Simulation summary

| formula | space group | case | method | calculated band gap [eV] | experiment |
|---|---|---|---|---|---|
| Li₂MoRuAl₄ | P4/mmm, no. 123 | - | r²SCAN | 0.00 | - |
| LiCdO | P-3m1, no. 164 | - | HSE06 | 0.00 | - |
| Sc₃AsO₆ | P-3, no. 147 | - | GW (G0W0@r²SCAN) | 5.97 | - |
| CsSnH₂(HF₂)F₂ | P-1, no. 2 | spin polarization neglected | r²SCAN+rVV10 | 5.69 | - |
| TaC | R-3m | - | r²SCAN | 0.00 | - |
| Na₄Li₂PbO₅ | I4mm, no. 107 | - | G0W0 with spin-orbit coupling | 3.49 | - |
| Tl₂SnSb₂S₆ | P-3, no. 147 | - | HSE06 | 1.74 | - |
| PbGaO(BO₃) | Pnma, no. 62 | - | r²SCAN | 3.72 | - |
| B2 PdAl | Pm-3m | - | GGA-PBEsol | 0.00 | - |
| GeSiHI | P3m1, no. 156 | start: HSE06 | GW (G0W0@HSE06) | 2.33 | - |
| Cs2AgBiBr6 | I4/m | - | HSE06 | 2.18 | band gap = 1.97 eV (tetragonal double perovskite, 25 K, optical absorption) |
| SrGaN | P4/nmm | - | r²SCAN | 0.00 | - |